DFT (PBEsol) gives Cs5AgCl4 (I4/mmm, no. 139) (uniaxial strain ∥ [001]: +1.6%) an atomic volume of 43.1 A^3/atom.
r2SCAN50 gives Cs2NiO2 (I4/mmm) an atomic volume of 26.0 A^3/atom.
DFT (r2SCAN) predicts that CdZn3Hg2S5Se (Cm) (+3.6% biaxial strain in the (001) plane, other dimensions held) has a calculated band-gap energy of 0.72 eV.
DFT (r2SCAN) gives Cu2InGaSe2Te2 (C2, no. 5) (remark: without LO-TO splitting) a highest Γ-point phonon frequency of 211 cm⁻¹.
DFT (PBEsol) predicts that Au2HgSnSeTe3 (Cm, no. 8) has a heat of formation of -0.07 eV per atom.
MS1 predicts that Ni7Ge (Fm-3m, no. 225) (under biaxial strain of +3.6% in the (001) plane) has a total magnetic moment per atom of 0.49 μ_B/atom.
MACE-MPA-0 (machine-learned potential) gives MoMnAl (I4mm, no. 107) a bulk modulus K of 195 GPa.
hybrid DFT (HSE06) gives RbYS2 (R-3m, no. 166) a calculated lowest direct band-gap energy E_dir of 4.013 eV.
DFT (PBEsol) gives CaAuLi (Imm2, no. 44) a min. optical phonon freq. at Γ (imag. as negative) of 52.00 cm⁻¹.
DFT (r2SCAN) predicts that RuIr5 (Cmmm, no. 65) (under biaxial strain of +1% in the (001) plane) has a min. optical phonon freq. at Γ (imag. as negative) of 115.4 cm⁻¹.
HISS predicts that Ca3Zn (Pm-3m, no. 221) (lattice fixed to that of Ca3Mg) (remark: without LO-TO splitting) has a highest Γ-point phonon frequency of 189 cm⁻¹.
hybrid DFT (HSE06) gives HgZn4SeTe4 (Cm, no. 8) (under biaxial strain of +1.5% in the (001) plane) a calculated lowest direct band-gap energy E_dir of 1.333 eV, a strain energy of 2.661 meV per atom and a ⟨σ∥⟩ (tension positive) of 0.970 GPa.
HSEsol gives TiWGe2Si2 (C2, no. 5) a density of states N(E) averaged over approximately EF ± 0.2 eV of 0.210 states/eV per atom.
SCAN predicts that CrHfAs2 (P-3m1, no. 164) (under biaxial strain of -1% in the (0001) plane) has a total magnetic moment per atom of 0.00 μ_B/atom.
Experiment gives BiFeO3 (perovskite) a saturation moment per atom of 0.01 μB (in a saturating field, 5 K, weak ferromagnetism of canted antiferromagnet, epitaxial film, SQUID magnetometry). PBEsol+U gives α-bismuth iron oxide (uniaxial strain ∥ [0001]: -1%) a total magnetic moment per atom of 0.00 μ_B/atom.
r2SCAN+SOC predicts that InGa2N2As (P3m1, no. 156) (under biaxial strain of +1.2% in the (10-10) plane) has a density of states N(E) averaged over approximately EF ± 0.2 eV of 0.086 states/eV per atom.
r2SCAN-L gives Ba2P (Fm-3m, no. 225) an atomic volume of 37.3 A^3/atom.
TM predicts that TiBiSe2 (P-6m2, no. 187) has a calculated band-gap energy of 0.00 eV.
DFT (r2SCAN) predicts that Mg3NBi (Pm-3m, no. 221) has a Hill shear modulus of 62.54 GPa, a Hill Young's modulus EH of 149.6 GPa, a C11 of 146.3 GPa, a C12 of 49.98 GPa, a C44 of 74.52 GPa and a Γ-point frequency of the computational cell's topmost phonon branch of 434.9 cm⁻¹.
HISS predicts that Sr2MgZn (P4/mmm, no. 123) has an atomic volume of 34.2 A^3/atom.
PET-OMat-S+D3(BJ) (machine-learned potential) gives Ba3PtO4 (I4/mmm, no. 139) a min. optical phonon freq. at Γ (imag. as negative) of 40.76 cm⁻¹.
N12 gives As5P3 (P3m1) (+2% uniaxial strain along [11-20]) a density of states N(E) averaged over approximately EF ± 0.2 eV of 0.132 states/eV per atom.
As measured, unstrained CaWO4 (scheelite, I41/a) has a highest zone-centre phonon of 912 cm⁻¹ (single crystal, Raman, Ag mode). DFT (r2SCAN) gives calcium wolframate (P2/c, no. 13) (under biaxial strain of +0.8% in the (100) plane) (remark: without LO-TO splitting) a highest Γ-point phonon frequency of 910 cm⁻¹.
DFT (PBEsol) gives In5GaP5Sb (Pmm2, no. 25) a heat of formation of -0.18 eV per atom.
DFT (PBEsol) gives cadmium carbodiimide (R-3m, no. 166) a C33 of 265.2 GPa, a C44 of 11.64 GPa, a Voigt-Reuss-Hill Poisson ratio ν_VRH of 0.386, a polycrystalline longitudinal sound velocity of 5.200 km s⁻¹, a polycrystalline shear wave velocity of 2.241 km s⁻¹ and a Debye temperature from elastic constants of 319.7 K.
vdW-DF2 gives Li6NO5I (F-43m) a Hill shear modulus of 34.67 GPa, a Hill Young's modulus EH of 86.06 GPa, a C11 of 107.2 GPa, a C12 of 29.49 GPa and a C44 of 32.14 GPa.
CHGNet 0.3.0 (machine-learned potential) predicts that FeNi2Te4 (C2/m, no. 12) (under biaxial strain of +1% in the (001) plane) has an atomic volume of 20.4 A^3/atom.
hybrid DFT (HSE06) predicts that Ag2Hf2NbPO10 (C2) (remark: doubtful: it includes the strain energy of another functional's geometry) has a mixing energy relative to AgHfPO5 and AgHfNbO5 in the C2/c structure of 12.65 meV per atom.
When Nb3Ga2 (P4/mbm) is measured, the volume is 16.77 Å³/atom (diffraction). DFT (PBEsol) predicts that Nb3Ga2 (P4/mbm, no. 127) has an atomic volume of 16.4 A^3/atom.
PBEsol+DMFT predicts that LiCrBr4 (I-4, no. 82) has a calculated band-gap energy of 0.00 eV.
hybrid DFT (HSE06) gives Sc2LaCu (P4mm) a total magnetic moment per atom of 0.30 μ_B/atom.
DFT (r2SCAN) predicts that L21 FeCo2Ga has a density of states N(E) averaged over approximately EF ± 0.2 eV of 0.399 states/eV per atom, an average vF of 4.906 10⁵ m/s, a near-EF spin polarization of -7.75 % and a largest single-site spin moment (m_max) of 2.961 μB.